First-principles data

Calculations on L12-ordered AgCu3 (constrained to the PdCu3 lattice) with OFR2 (remark: doubtful: the k-mesh, or the interpolation on it, may be too coarse) yield a DOS within ~0.2 eV of EF of 0.324 states/eV per atom and an average vF of 8.907 10⁵ m/s. Calculations on Cr2 Fe1 (space group P-3m1) with PET-OMat-S (machine-learned potential) yield a ΔE relative to Fmmm of 51.67 meV/atom. Calculations on Ni1 Ru3 (space group P4/mmm) with HSE06 hybrid DFT yield a DOS within ~0.2 eV of EF of 0.886 states/eV per atom and an average vF of 5.678 10⁵ m/s. Calculations on Cu5 Pd4 (space group I4/mmm) with MACE-MPA-0 (machine-learned potential) yield a bulk modulus B of 145 GPa. With PBEsol+DMFT, we obtain for Co11 Ni1 Ru2 Zn2 (space group I4/mmm) ((001) plane strained biaxially by -1%) a largest screened d-shell local moment in the paramagnetic phase of 0.746 Bohr magnetons, a largest instantaneous d-shell moment m_inst of 1.556 Bohr magnetons and a quasiparticle mass renormalization of 1.901. Calculations on MnFeSi2 (space group P21) with r2SCAN meta-GGA yield a unit cell dimension a of 4.486 Å, a unit-cell parameter b of 4.503 Å, a unit cell dimension c of 4.501 Å, a ρ_calc of 6.100 g/cm3, an average nearest-neighbor distance ⟨dNN⟩ of 2.282 Å and an angle between the a and c axes of the conventional cell of 90.61 deg. With r2SCAN meta-GGA, we obtain for YAuPd4 (space group F-43m) an E_f of -0.63 eV per atom. With GLLB-SC, we obtain for O1 Se1 Ti1 (space group P31) (constrained to the GeSeO lattice) an effective mass of electrons of 3.69 m₀. With r2SCAN meta-GGA, we obtain for La1 Mg4 Sr3 (space group P4/mmm) a V/N of 35.3 A^3/atom. With HSE06 hybrid DFT, we obtain for wurtzite-stannite copper cadmium germanium sulfide (-1.6% strain applied along the [001] axis) a V/N of 20.0 A^3/atom. Measurements on unstrained Cu2CdGeS4 (Pmn21) find a volume of 19.85 Å³/atom (diffraction). Calculations on beta-tridymite silicon(IV) oxide ([1-100], [0001] shear strain component = +1.2%) with DFT (PBEsol) (remark: doubtful) yield a directionally averaged hole effective mass (harmonic mean) of 1.459 m₀. With PBEsol+D3(BJ), we obtain for Cl6 In1 Tl1 (space group C2) ((001) plane strained biaxially by -3.6%) an effective mass of electrons of 0.90 m₀. Calculations on AgF2 (space group Cmce) (+1% biaxial strain in the (010) plane) with rVV10 yield a DOS within ~0.2 eV of EF of 0.620 states/eV per atom, an E(ε) − E(0) of 1.101 meV/atom and a mean biaxial stress (tension positive) of 1.301 GPa. With rVV10, we obtain for C6H8Te4 (space group P1) (under 4 GPa pressure) a calculated band gap of 0.37 eV. Calculations on H22 N2 O6 P2 Si6 (space group P21/c) with r²SCAN+rVV10 (remark: doubtful: it includes the strain energy of another functional's geometry) yield an E_f of -0.59 eV per atom. Calculations on Ba2 Sn1 Te3 (space group C2/c) with DFT-LDA yield a V/N of 37.9 A^3/atom. With WC, we obtain for Al1 Lu4 Mg3 (space group P4/mmm) a calculated band gap of 0.00 eV. With r2SCAN meta-GGA, we obtain for CrIr3Ru2 (space group Amm2) a V/N of 13.6 A^3/atom. Calculations on As1 H1 Sr1 (space group R3m) ((0001) plane strained biaxially by -0.75%) with B1WC yield a calculated Eg (direct) of 2.459 eV and a median photon energy hν for optical transitions of 5.364 eV. With MACE-MPA-0 (machine-learned potential), we obtain for Co1 Mg1 Mn1 Pt1 (space group P-42m) ((100) plane strained biaxially by +2%) a V/N of 14.2 A^3/atom. With r2SCAN meta-GGA, we obtain for α-uranic oxide (space group P-3m1) a V/N of 12.8 A^3/atom. Experimentally, UO3 (Pm-3m) has a volume of 17.82 Å³/atom (diffraction). With HSE06 hybrid DFT, we obtain for PbGe3Te4 (space group R3m) (at 2 GPa) a calculated Eg (direct) of 0.793 eV and a median photon energy hν for optical transitions of 2.374 eV. With TASK, we obtain for Cs2 F6 Na1 Zn1 (space group Fm-3m) a calculated band gap of 0.00 eV. Calculations on cadmium zirconate (CdZrO3) (space group R-3) with DFT (PBEsol) yield a calculated band gap of 3.11 eV. With DFT (PBEsol), we obtain for ordered Mg0.8Zn0.2S (space group R3m) an effective mass of electrons of 0.23 m₀. With SevenNet-0 (machine-learned potential), we obtain for Cu1 La1 O3 (space group R-3c) ((0001) plane strained biaxially by +1%) a V/N of 11.9 A^3/atom. Measurements on unstrained Cu1 La1 O3 (R-3c) find a volume of 11.54 Å³/atom (diffraction). With HSE06 hybrid DFT, we obtain for Cs3 Nb1 O4 (space group I-42m) a ρ_calc of 4.153 g/cm3, an average nearest-neighbor distance ⟨dNN⟩ of 2.272 Å, a unit cell dimension a of 6.198 Å, a unit cell dimension c of 11.56 Å and an average distance from the Cs site to its 4 nearest neighbors of 2.975 Å. Calculations on Ag1 Al3 Cu3 (space group R3m) with MACE-MPA-0 (machine-learned potential) yield a Voigt–Reuss–Hill shear modulus of 34.44 GPa, an E_VRH of 92.84 GPa, a C11 of 140.3 GPa, a C12 of 83.83 GPa, a C13 of 73.27 GPa and a C33 of 176.0 GPa. Calculations on Mo6 Ni1 Ta2 (space group C2/m) with HSE06 hybrid DFT yield a DOS within ~0.2 eV of EF of 0.549 states/eV per atom. With r²SCAN+D3(BJ), we obtain for ordered TiS0.2Se1.8 (space group P3m1) a V/N of 21.5 A^3/atom. With DFT (PBEsol), we obtain for Ca2 N2 Sn1 (space group C2/m) a DOS within ~0.2 eV of EF of 0.149 states/eV per atom, a Voigt–Reuss–Hill shear modulus of 52.62 GPa, an E_VRH of 129.5 GPa, a νH of 0.230, a polycrystalline longitudinal sound velocity of 5.714 km s⁻¹ and a transverse elastic wave velocity in the polycrystal of 3.383 km s⁻¹. Calculations on B3 W2 (space group Imm2) ((100) plane strained biaxially by +0.5%) with r2SCAN meta-GGA yield a unit cell dimension a of 3.029 Å, a unit-cell parameter b of 3.100 Å, a unit cell dimension c of 10.43 Å, a ρ_calc of 13.57 g/cm3, an average nearest-neighbor distance ⟨dNN⟩ of 1.990 Å and a min. W–1NN distance of 2.258 Å.